Simulation summary

compound	space group	experiment	method	remark	E_f [eV/atom]
Ni₅PdPt₃Fe₃	Pm, monoclinic	-	PET-OMat-S (machine-learned potential)	-	-0.14
Sn₈Ag₃Au₅	P3̄m1, trigonal	-	PW91	doubtful: it includes the strain energy of another functional's geometry	-0.11
CuAgLa₂As₄	P4̄m2, tetragonal	-	PBEsol	-	-0.83
PtGe	P2₁3, cubic	PtGe (Pnma): formation enthalpy = -90.79 kJ/mol (direct synthesis calorimetry)	PBE	doubtful: it includes the strain energy of another functional's geometry	-0.29
hexagonal HgO	-	formation enthalpy = -89.54 kJ/mol (red hexagonal)	r²SCAN+D3(BJ)	-	-0.40
CoPb₂As₂O₈	C2/m, monoclinic	-	PBE+U	-	-1.66
ZnLi₂GeO₄	C2/m, monoclinic	-	r2SCAN	doubtful: it includes the strain energy of another functional's geometry	-2.00
Zn₃Ge₂	P4/mbm, tetragonal	-	PET-OMat-S (machine-learned potential)	-	0.21